Mo2IrAl9 [P312]
functional: DFT (PBEsol)
second-order elastic constant C33: 275.6 GPa
second-order elastic constant C44: 95.35 GPa
Voigt-Reuss-Hill Poisson ratio ν_VRH: 0.260
polycrystalline longitudinal sound velocity: 6.630 km/s
shear sound speed (polycrystalline): 3.777 km/s
θD from the mean sound velocity: 508.0 K

ordered Cd0.6Hg0.4Se [R3m, rhombohedral], ε_biax = +1% in the (10-10) plane, all other strains zero
functional: AM05
calculated bandgap energy: 0.00 eV

strontium hexafluoroplumbate [R-3, rhombohedral]
functional: MACE-MPA-0 (machine-learned potential)
V/N: 15.3 Å3/atom
experimental value: SrPbF6 (P42/mmc): volume = 15.20 Å³/atom (diffraction)

LaPt2Ge2 [I4/mmm, tetragonal], keeping the LaNi2Ge2 lattice
functional: SCAN+rVV10
mean density of states in a window of roughly ±0.2 eV centred on EF: 0.622 states/eV per atom

ordered Ta2.5Nb0.5IrNi2 [I4/mmm, tetragonal]
functional: DFT (PBEsol)
calculated bandgap energy: 0.00 eV

silver tetraiodozincate [I-4, tetragonal]
functional: HSE06 hybrid DFT
heat of formation: -0.63 eV/atom

ordered In0.5Al0.5P0.25As0.75 [Cm, monoclinic]
functional: DFT-LDA
calculated minimum vertical band gap: 0.498 eV

CoPt8 [I4/mmm, tetragonal], (001) biaxial strain, ε = +0.75%
functional: HSE03
mean density of states in a window of roughly ±0.2 eV centred on EF: 0.677 states/eV per atom
electron spin polarization in an energy window around EF: -1.78 %
maximum local spin moment: 2.526 μ_B
energy difference ΔE with respect to the unstrained lattice: 1.207 meV atom⁻¹
avg. in-plane stress (+ = tension): 1.715 GPa

TiAg2Ga [P63/mmc]
functional: SevenNet-l3i5 (machine-learned potential)
V/N: 17.6 Å3/atom

InGa5NPAs4 [Pmm2, orthorhombic]
functional: r2SCAN meta-GGA
lowest Γ-point phonon frequency excluding acoustic modes (imaginary reported as negative): 61.57 1/cm

SrMg2PtGa [I4mm, tetragonal]
functional: r2SCAN meta-GGA
bulk resistivity at room temperature: 15.2 μΩ·cm

MnSi [Pm-3m]
functional: DFT (PBEsol)
second-order elastic constant C44: 140.5 GPa
Voigt-Reuss-Hill Poisson ratio ν_VRH: 0.290
polycrystalline longitudinal sound velocity: 7.933 km/s
shear sound speed (polycrystalline): 4.313 km/s
θD from the mean sound velocity: 652.3 K
experimental value: MnSi (B20, P213): Debye temperature = 534 K (polycrystal, calorimetric, low-temperature fit, 2-18 K, relaxation calorimetry)

MgSnHg2S4 [I-42m]
functional: HSE06 hybrid DFT
crystal density: 5.200 g/cm³
mean nearest-neighbour distance: 2.528 angstrom
cell parameter a: 6.073 angstrom
lattice constant c: 11.65 angstrom
mean distance between the tin site and the 4 closest atoms: 2.781 angstrom

Ca2MgNi2 [Immm, orthorhombic]
functional: BEEF-vdW
lowest Γ-point phonon frequency excluding acoustic modes (imaginary reported as negative): 123.3 1/cm

WTiN [P2/m, monoclinic]
functional: HSE06 hybrid DFT
remark: doubtful: it includes the strain energy of another functional's geometry
heat of formation: -0.71 eV/atom

FeCo2AlC [P4/mmm], -2% biaxial strain in the (100) plane
functional: r2SCAN meta-GGA
lattice constant c: 3.650 angstrom
crystal density: 6.908 g/cm³
mean nearest-neighbour distance: 1.997 angstrom
minimum first-shell coordination distance d_min of Co: 1.842 angstrom
maximum first-shell Co–neighbour separation r_max: 1.901 angstrom
strain component in the direction normal to (100): 1.137 %

CaZrIr2 [P4/mmm, tetragonal], (001) biaxial strain, ε = -3%
functional: DFT (PBEsol)
remark: without LO-TO splitting
highest optical phonon frequency at Γ: 254 1/cm

Ag2CdSiSeTe3 [Cm, monoclinic]
functional: r2SCAN meta-GGA
cell parameter a: 8.700 angstrom
unit cell dimension b: 8.815 angstrom
lattice constant c: 7.572 angstrom
crystal density: 5.660 g/cm³
mean nearest-neighbour distance: 2.533 angstrom
lattice parameter β (conventional cell): 124.3 degrees

Sc2Te [P63mc]
functional: r2SCAN meta-GGA
mean density of states in a window of roughly ±0.2 eV centred on EF: 1.321 states/eV per atom

zinc diphosphide [I4_122, tetragonal]
functional: PET-OMAD-S (machine-learned potential)
lowest Γ-point phonon frequency excluding acoustic modes (imaginary reported as negative): 94.46 1/cm

CdHg2Te3 [P3m1, trigonal]
functional: PET-OMAD-S (machine-learned potential)
V/N: 34.5 Å3/atom

TaAsO5 [P4/nmm]
functional: r2SCAN meta-GGA
static εr: 15.0

cupric oxide [P4_2/mmc, tetragonal], (100) biaxial strain, ε = +1.5%
functional: vdW-DF-cx
mean density of states in a window of roughly ±0.2 eV centred on EF: 0.556 states/eV per atom
Fermi velocity averaged over the Fermi surface: 2.938 10⁵ m/s
energy difference ΔE with respect to the unstrained lattice: 4.622 meV atom⁻¹
avg. in-plane stress (+ = tension): 4.444 GPa

Be4Te3O [P-43m, cubic]
functional: HSE06 hybrid DFT
harmonic mean of the directional hole effective masses: 0.342 m0

Ti2Sn3C5 [R3m, rhombohedral]
functional: MS2
remark: doubtful: it includes the strain energy of another functional's geometry
heat of formation: 0.38 eV/atom

α-ThSi2-type lanthanum digermanide, uniaxial strain ∥ [001]: +1.5%, transverse dimensions constant
functional: MS2
remark: doubtful
mean density of states in a window of roughly ±0.2 eV centred on EF: 0.356 states/eV per atom

Zr2CN [I4_1/amd, tetragonal]
functional: rVV10
V/N: 12.9 Å3/atom

cesium hexafluoroaurate [R-3m, rhombohedral], (0001) biaxial strain, ε = +0.5%
functional: r2SCAN meta-GGA
V/N: 18.7 Å3/atom

ordered Ta5Mo0.5W0.5 [P-1, triclinic]
functional: r2SCAN-L
remark: doubtful: it includes the strain energy of another functional's geometry
formation energy referenced to the C2/m phases of Ta5Mo and Ta5W: 0.142 meV atom⁻¹

HfNb2 [Cmcm]
functional: HISS
V/N: 19.5 Å3/atom

TiNbSi3C5 [P3m1]
functional: MS2
remark: doubtful: it includes the strain energy of another functional's geometry
heat of formation: 0.03 eV/atom

LaZrCo2 [P4/mmm, tetragonal]
functional: HSE06 hybrid DFT
lowest Γ-point phonon frequency excluding acoustic modes (imaginary reported as negative): 66.41 1/cm